Calculated properties

According to HSE06 on r²SCAN+rVV10 geometries, wurtzite GaN with Sc on 33.3% of the cation sites ((0001) film at -1% biaxial strain, one quasi-random Ga32Sc16N48 cell) (remark: this method missed its lab check) has a computed VBM–CBM gap (counting any defect levels) of 3.89 eV.
According to HSE06 on r²SCAN+rVV10 geometries, Sc-doped wurtzite GaN with Sc on 50% of cation sites ((0001) film, -3% biaxial strain, one Ga24Sc24N48 SQS, lowest-barrier unconstrained switching path found, 48 f.u.) has a computed VBM–CBM gap (at the transition state) of 3.80 eV.
At the HSE06 on r²SCAN+rVV10 geometries level, a 4-layer stack of InSe in AbbA BccB CbbC BaaB stacking (site order: bottom to top, uppercase = anion) (remark: not checked against measurements) shows a computed VBM–CBM gap of 1.52 eV.
According to HSE06 on r²SCAN+rVV10 geometries, monoclinic (P21/c) ZrO2 with Yb on 12.5% of the cation sites and compensating vacancies on 3.12% of the O sites (stress-free, one quasi-random Zr28Yb4O62 cell) (remark: not checked against measurements; 4f levels left out) has a computed VBM–CBM gap (counting any defect levels) of 4.94 eV.
According to LDA, B1 zinc oxide (remark: this method missed its lab check) has a computed VBM–CBM gap of 1.11 eV. In experiments on ZnO (P63mc), the band gap is 3.4 eV.
At the r2SCAN level, planar-constrained hexagonal h-Al0.67Sc0.33N with 8.33% of the cations replaced by B (lattice-matched in plane to wurtzite (0001), biaxially strained by +1%, one SQS supercell (Al28Sc16B4N48)) (remark: the same calculation in HSE06 missed its lab check) shows a computed VBM–CBM gap (counting any defect levels) of 1.91 eV.
At the r2SCAN level, cubic zinc-blende AlN with 33.3% of the cations substituted by Y (unstressed, disorder represented by a single Al32Y16N48 quasirandom cell) (remark: the same calculation in HSE06 missed its lab check) shows a computed VBM–CBM gap (counting any defect levels) of 3.00 eV.
According to HSE06 on r²SCAN+rVV10 geometries, magnesium- and tantalum-codoped wurtzite AlN, with 33.3% and 16.7% of cation sites occupied, respectively (stress-free, single Al24Mg16Ta8N48 special quasirandom structure, collective polarization reversal through the hexagonal-BN-like intermediate) has a computed VBM–CBM gap (at the transition state) of 2.61 eV.